{"compound": "Be5O4S", "space_group": "R3m, no. 160", "system": "V_Be^{0} center (site 1 of 5), 40-site supercell", "method": "DFT (LDA)", "remark": "doubtful", "total spin moment m_s of the cell [Bohr magnetons]": 0.213, "largest local magnetic moment (spin contribution) [Bohr magnetons]": 0.048}
{"compound": "3R-MoSSe", "space_group": "R3m, no. 160", "system": "sheet, 1L", "method": "DFT (LDA)", "remark": "doubtful", "electron effective mass m* [mₑ]": 0.54}
{"compound": "Bi3SbTe6", "space_group": "Cm", "method": "PBE+D3(BJ)", "ΔE_f [eV atom⁻¹]": -0.20}
{"compound": "M'-yttrium tantalate(010) surface", "system": "film thickness 5.5 Å", "method": "DFT-PBE", "calculated bandgap [eV]": 4.73, "measured": "YTaO4 (P2/c): optical gap = 5.1 eV (at an unstated temperature, from absorption and luminescence, on a powder)"}
{"compound": "MgCuSn", "space_group": "F-43m", "system": "(110) surface, 8.8 Å film", "method": "PET-MAD-S 1.6 (machine-learned potential)", "E_surf [J/m^2]": 1.06}
{"compound": "1T-hafnium diselenide", "system": "sheet, 4-layer", "method": "PET-OMat-S+D3(BJ) (machine-learned potential)", "cleavage energy [J/m^2]": 0.45}
{"compound": "AgNaO6TiW", "space_group": "R3, no. 146", "method": "DFT-PBEsol", "ω_max(Γ) of the simulation cell [cm⁻¹]": 904.8, "E_mix (ref. Na2TiWO6 and Ag2TiWO6, both R3) [meV per atom]": 0.109}
{"compound": "ordered Mg0.75Cd0.25F2", "space_group": "Pmmm, no. 47", "system": "V_F^{0} center (site 2 of 4), 36-site supercell", "method": "DFT-PBEsol", "remark": "doubtful", "total spin moment m_s of the cell [Bohr magnetons]": 0.332, "largest local magnetic moment (spin contribution) [Bohr magnetons]": 0.049}
{"compound": "B1 indium nitride", "system": "Si_N center, 25% Si doping", "method": "DFT-r2SCAN", "a-axis length [Å]": 5.281, "mean dopant-site bond length (CN = 6) [Å]": 2.697, "volume change per atom [%]": 45.12}
{"compound": "Al3Ga2InN6", "space_group": "Cm, no. 8", "system": "V_Al^{0} center (site 3 of 3), 36-site supercell", "method": "DFT-PBEsol", "total spin moment m_s of the cell [Bohr magnetons]": 3, "largest local magnetic moment (spin contribution) [Bohr magnetons]": 0.497}
{"compound": "fluorite-type nickel disilicide(111) surface", "system": "film thickness 12.4 Å", "method": "DFT-PBEsol", "average nearest-neighbor distance [Å]": 2.311, "z_max − z_min of the slab's atomic positions [Å]": 10.66, "shortest interatomic contact [Å]": 2.292}
{"compound": "CoFe5Ni4", "space_group": "P2/m, no. 10", "method": "MACE-MPA-0 (machine-learned potential)", "average volume per atom [Å^3/atom]": 11.4}
{"compound": "Au3KRb2Sb2", "space_group": "R-3m, no. 166", "method": "DFT (LDA)", "single-crystal elastic constant C33 [GPa]": 63.03, "single-crystal elastic constant C44 [GPa]": 9.34, "ω_max(Γ) of the simulation cell [cm⁻¹]": 212.3, "E_mix (ref. Rb3Au3Sb2 and K3Au3Sb2, both R-3m) [meV per atom]": 22.08, "Hill-averaged Poisson ratio": 0.339, "polycrystalline longitudinal sound velocity [km s⁻¹]": 2.544}
{"compound": "ordered In0.5Ga0.5P", "space_group": "R3m, no. 160", "system": "Sn_In center (site 2 of 2), -1% (0001) biaxial strain ({111} of the parent cubic lattice), 1 out of 8 replaced", "method": "DFT-PBE", "calculated largest E_g near the Fermi energy [eV]": 0.505, "calculated energy separation between the highest filled and lowest empty states [eV]": 0.000, "measured": "undoped In0.5Ga0.5P (phase not stated): band gap = 1.86 eV (lattice-matched to GaAs; varies with ordering)"}
{"compound": "ordered Zr0.5Ti0.5N(110) surface", "space_group": "P4/mmm, no. 123", "system": "film thickness 6.7 Å", "method": "DFT-PBEsol", "work function φ [eV]": 2.55}
{"compound": "TiO2", "space_group": "I41/amd", "system": "under +2.4% of biaxial strain in the (001) plane", "method": "DFT-PBEsol", "a-axis length [Å]": 6.042, "lattice constant c [Å]": 8.025, "measured": "unstrained TiO2 (anatase, I41/amd): a = 5.36, c = 9.53 Å (C-centred cell with 8 formula units)"}
{"compound": "Ag2PdSn", "space_group": "Pmmn, no. 59", "method": "PET-MAD-S 1.6 (machine-learned potential)", "lowest q = 0 optical phonon frequency ν_opt (minus sign if imaginary) [cm⁻¹]": 52.83}
{"compound": "GeSi2N4", "space_group": "P21/m", "system": "(010) surface, 4.4 Å film", "method": "DFT-PBEsol", "average nearest-neighbor distance [Å]": 1.700, "z_max − z_min of the slab's atomic positions [Å]": 3.671, "shortest interatomic contact [Å]": 1.615}
{"compound": "HgGeSb2Te5", "space_group": "P3m1", "system": "neutral O interstitial, 36-atom cell, from the pure elements", "method": "r2SCAN+rVV10", "remark": "doubtful: it includes the strain energy of another functional's geometry", "formation energy [eV]": -0.96}
{"compound": "ordered MoS1.5Se0.5", "space_group": "R3m, no. 160", "method": "GFN1-xTB (tight binding)", "remark": "doubtful: it relaxed to a cell whose proportions differ from the given one's by over 8%", "calculated largest E_g near the Fermi energy [eV]": 0.739, "calculated energy separation between the highest filled and lowest empty states [eV]": 0.739, "measured": "MoS1.5Se0.5 (alloy, P63/mmc): optical gap = 1.79 eV (1 layer, photoluminescence)"}
{"compound": "ordered TiGe0.25Si1.75", "space_group": "C2, no. 5", "system": "Al_Si center (site 5 of 5), 14.3% Al doping", "method": "DFT-PBE", "electronic density of states near the Fermi level (within about 0.4 eV) [states/eV per atom]": 0.448}
{"compound": "gold", "system": "(111) film, thickness ≈ 12 Å, Al substituted for the outermost Au", "method": "DFT-PBEsol", "remark": "doubtful", "distance between the outermost atomic planes [Å]": 9.234}
{"compound": "CrFeO3", "space_group": "R-3", "system": "Co substituting for Fe, 1 in 8", "method": "PBE+U", "total spin moment m_s of the cell [Bohr magnetons]": 15, "largest local magnetic moment (spin contribution) [Bohr magnetons]": 4.197}
{"compound": "rock-salt lithium hydride(001) surface", "system": "film thickness 22.1 Å", "method": "PBE0@PBE", "electron affinity χ [eV]": 1.18}
{"compound": "ordered Ga0.5Al0.5N(11-20) surface", "space_group": "R3m, no. 160", "system": "film thickness 4.7 Å", "method": "DFT-PBEsol", "E_surf [J/m^2]": 2.26}
{"compound": "Al3N2P", "space_group": "P3m1, no. 156", "system": "Sc_Al center (site 3 of 6), 1-in-18 replacement", "method": "DFT-PBE", "substitutional energy [eV]": -1.28}
{"compound": "rucklidgeite (Bi2PbTe4)", "space_group": "R-3m, no. 166", "method": "optB88-vdW", "calculated lowest direct bandgap [eV]": 0.538}
{"compound": "ordered InTe0.5Se0.5", "space_group": "Pmn21, no. 31", "method": "PBEsol+D3(BJ)", "calculated bandgap [eV]": 0.59}
{"compound": "AuVZn2(110) surface", "space_group": "P4/mmm, no. 123", "system": "film thickness 3.9 Å", "method": "DFT-PBEsol", "calculated bandgap [eV]": 0.00}
{"compound": "rock-salt cadmium oxide", "system": "Al_Cd center, 1-in-16 replacement", "method": "DFT-r2SCAN", "electronic density of states near the Fermi level (within about 0.4 eV) [states/eV per atom]": 0.040}
{"compound": "IrMn3(0001) surface", "space_group": "P63/mmc, no. 194", "system": "film thickness 8.0 Å", "method": "DFT-PBEsol", "remark": "doubtful", "work function φ [eV]": 5.13}
{"compound": "N2OTi2(010) surface", "space_group": "Cmc21, no. 36", "system": "film thickness 12.0 Å", "method": "DFT-PBEsol", "VBM depth below vacuum [eV]": 4.66}